formula, symmetry, theory, atomic volume [A^3/atom], measured
Ag1 Au4 In1, C2/m, r²SCAN, 18.1, -
Au2 Ca5, C2/c, r²SCAN, 31.7, volume = 31.50 Å³/atom (diffraction)
Pd2 Y3, R3̄, LDA, 22.8, -
Al2 O2 Tm5, Imma, r²SCAN, 21.4, -
F5 K2 Na1 O1 Ti1, I4mm, r²SCAN, 14.3, -
Fe7C3, P63mc, r²SCAN, 9.1, Fe7C3 (Pnma): volume = 9.31 Å³/atom (diffraction)
Sc2GeTe4, C2/m, r²SCAN, 30.0, -
ordered Mg₀.₂₅Cd₀.₇₅Te, Amm2, r²SCANh, 34.9, -
KSrNb2O6, P4/mmm, r²SCAN+rVV10, 12.9, -
Al4 Fe8 Y1, I4/mmm, r²SCAN, 14.0, -
Fe5 O8 Si1, P2₁/c, r²SCAN+U, 10.6, -
Au1 Ga1 Sn1, P4/nmm, r²SCAN, 22.0, -